{"compound": "In2VTe4", "space_group": "P-3m1, no. 164", "method": "HSE06 hybrid DFT", "computed bandgap [eV]": 1.13}
{"compound": "CaLaCrVO6", "space_group": "Pc, no. 7", "method": "HSE06 hybrid DFT", "computed bandgap [eV]": 2.75}
{"compound": "zircon-type NbBO4", "system": "start: HSE06", "method": "G₀W₀@HSE06 with spin-orbit coupling", "computed bandgap [eV]": 4.76}
{"compound": "indium oxide hydroxide (InO(OH))", "space_group": "Pmn21, no. 31", "method": "HSE06 hybrid DFT", "computed bandgap [eV]": 3.54, "experiment": "optical gap 3.7 eV (at an unstated temperature, by diffuse reflectance, on a powder)"}
{"compound": "Cd2OS", "space_group": "I-42d, no. 122", "method": "r²SCAN+U", "computed bandgap [eV]": 0.65}
{"compound": "AgZn2AlO4", "space_group": "I-42m, no. 121", "method": "HSE06 hybrid DFT", "computed bandgap [eV]": 1.92}
{"compound": "RbMnO4", "space_group": "P21/c", "method": "HSE06 hybrid DFT", "computed bandgap [eV]": 3.24}
{"compound": "Mg2GeO4", "space_group": "P-3m1", "method": "HSE06 hybrid DFT", "computed bandgap [eV]": 5.43, "experiment": "Mg2GeO4 (spinel, Fd-3m): optical gap 5.1 eV (film, spectroscopic ellipsometry)"}
{"compound": "silicon monoselenide (SiSe)", "space_group": "Cmc21, no. 36", "method": "HSE06 hybrid DFT", "computed bandgap [eV]": 1.02}
{"compound": "Rb3BAs2", "space_group": "C2/c", "method": "HSE06 hybrid DFT", "computed bandgap [eV]": 1.97}
{"compound": "silicon(IV) selenide (SiSe2)", "space_group": "P21/c, no. 14", "method": "HSE06 hybrid DFT", "computed bandgap [eV]": 3.25, "experiment": "SiSe2 (phase not stated): band gap 2.4 eV"}
{"compound": "SeS7", "space_group": "C2/c, no. 15", "method": "HSE06 hybrid DFT", "computed bandgap [eV]": 2.75}
{"compound": "Cd3AsI3", "space_group": "Pnma, no. 62", "method": "r²SCAN+rVV10", "computed bandgap [eV]": 1.51}
{"compound": "orthorhombic gadolinium scandium oxide", "method": "HSE06 hybrid DFT", "computed bandgap [eV]": 6.18}
{"compound": "ScHBr2", "space_group": "P63/mmc, no. 194", "method": "r2SCAN meta-GGA", "computed bandgap [eV]": 2.97}
{"compound": "Li5PS", "space_group": "P63/mmc, no. 194", "method": "HSE06 hybrid DFT", "computed bandgap [eV]": 2.46}
{"compound": "K4BeAs2", "space_group": "R-3m, no. 166", "method": "r²SCAN+rVV10", "computed bandgap [eV]": 1.31}
{"compound": "LiGaO2", "space_group": "Pna21", "method": "r2SCAN meta-GGA", "computed bandgap [eV]": 3.92, "experiment": "band gap 5.6 eV (powder, optical band gap)"}
{"compound": "Mg2Ga2Ti2O9", "space_group": "P-3c1, no. 165", "system": "ISPIN = 1", "method": "r²SCAN+U+rVV10", "computed bandgap [eV]": 3.59}
{"compound": "SrHg5", "space_group": "P6/mmm, no. 191", "method": "r2SCAN meta-GGA", "computed bandgap [eV]": 0.00}
{"compound": "LiCaAs", "space_group": "Pnma", "method": "r²SCAN+rVV10", "computed bandgap [eV]": 1.49}
{"compound": "CoAl3O6", "space_group": "R3, no. 146", "method": "HSE06 hybrid DFT", "computed bandgap [eV]": 4.83}
{"compound": "MgPtO3", "space_group": "R3c", "method": "HSE06 hybrid DFT", "computed bandgap [eV]": 2.82}
{"compound": "BaSi2O2N2", "space_group": "Pbcn", "method": "HSE06 hybrid DFT", "computed bandgap [eV]": 4.44, "experiment": "BaSi2O2N2 (phase not stated): band gap 6.6 eV"}